- Ni6GeSi (P4/mmm): PBEsol V/N 10.7 Å^3/atom
- zinc blende ZnS (F-43m), -2% [111] uniaxial strain: PW91 V/N 20.3 Å^3/atom [experiment: unstrained ZnS (F-43m): volume 20.51 Å³/atom (diffraction)]
- CoGe3Ni2Si3 (I-4m2): PET-OMat-S (machine-learned potential) V/N 14.2 Å^3/atom
- Mo4SSe7 (Pm), -1.2% [100] uniaxial strain: GFN1-xTB (tight binding) (remark: doubtful: it relaxed to a cell whose proportions differ from the given one's by over 8%) V/N 19.8 Å^3/atom
- PtAgGa4 (P4/mmm): PBE V/N 19.8 Å^3/atom
- SrAl2Si2 (P-3m1): AM05 V/N 22.1 Å^3/atom
- TaMo3S5Se3 (P3m1), +2% (0001) biaxial strain: r2SCAN+D3(BJ) V/N 19.8 Å^3/atom
- In3Ga2AsSb4 (R3m): MACE-MPA-0 (machine-learned potential) V/N 32.5 Å^3/atom